DFT results

pyrochlore Lu2Ti2O7
functional: PBEsol
average volume per atom: 11.2 A^3/atom

Cd2SSe (P4/mmm)
functional: PBE
average volume per atom: 22.2 A^3/atom

SrSnBr4 (P4/nmm)
functional: rVV10
average volume per atom: 31.8 A^3/atom

Ga5P4Sb (Imm2)
functional: PBE
average volume per atom: 22.5 A^3/atom

SrTiO3 (P4mm)
functional: r²SCAN+D3(BJ)-ATM
average volume per atom: 11.9 A^3/atom
observed: SrTiO3 (Pm-3m): volume 11.91 Å³/atom (diffraction)

Sn2SiC (R3m), at 2 GPa
functional: rev-vdW-DF2
average volume per atom: 19.7 A^3/atom

Ta (Im-3m), +4.5% biaxial strain in the (110) plane
functional: TPSS
average volume per atom: 18.7 A^3/atom
observed: unstrained Ta (Im-3m): volume 18.06 Å³/atom (diffraction)

CdSO4 (F-43m), at 1.5 GPa
functional: r²SCAN
average volume per atom: 23.3 A^3/atom
observed: CdSO4 (Pmn21) at ambient pressure: volume 12.12 Å³/atom (diffraction)

KAuBrI (R3m), at 1.5 GPa
functional: PBE
average volume per atom: 32.7 A^3/atom

Ga4Te3Se (P3m1), +3% uniaxial strain along [0001]
functional: r²SCAN+D3(BJ)
average volume per atom: 29.7 A^3/atom

Ge-I
functional: PBE
average volume per atom: 23.9 A^3/atom
observed: volume 22.64 Å³/atom (298 K, diffraction)

ZnBi2TiO6 (R3)
functional: PBE
average volume per atom: 13.5 A^3/atom

SrPbSiGeO6 (Pmmm)
functional: PBEsol
average volume per atom: 10.6 A^3/atom

BaSrRu2O6 (P4/mmm), -4.5% biaxial strain in the (001) plane
functional: SevenNet-l3i5 (machine-learned potential)
average volume per atom: 12.4 A^3/atom

InGa2P3 (C222)
functional: GFN1-xTB (tight binding)
average volume per atom: 23.4 A^3/atom

Zr2PbO3 (P-6m2), at 9 GPa
functional: PBEsol
average volume per atom: 13.2 A^3/atom

CdZn3S2Te2 (P-4m2), +1.6% biaxial strain in the (001) plane
functional: PBE+D3
average volume per atom: 25.3 A^3/atom

Ti5B2Si (I4/mcm)
functional: r²SCAN
average volume per atom: 13.4 A^3/atom

HgCd2Zn2S5 (R3m), +1% biaxial strain in the (0001) plane
functional: PBEsol
average volume per atom: 23.2 A^3/atom

KTi2TaO6 (P4mm), at 10 GPa
functional: PET-OMat-S (machine-learned potential)
remark: not the ground state
average volume per atom: 12.0 A^3/atom

Ga4SeS3 (Pm)
functional: PBEsol
remark: doubtful
average volume per atom: 23.0 A^3/atom

TaGe2 (I4/mmm)
functional: LDA
average volume per atom: 15.5 A^3/atom
observed: TaGe2 (P6222): volume 15.79 Å³/atom (diffraction)

antifluorite Mg2Sn, at 6 GPa
functional: PBEsol
average volume per atom: 23.0 A^3/atom
observed: Mg2Sn (Fm-3m) at ambient pressure: volume 25.73 Å³/atom (diffraction)

CoNiCuAl3 (Pm), -1.5% biaxial strain in the (010) plane
functional: PBEsol
average volume per atom: 11.8 A^3/atom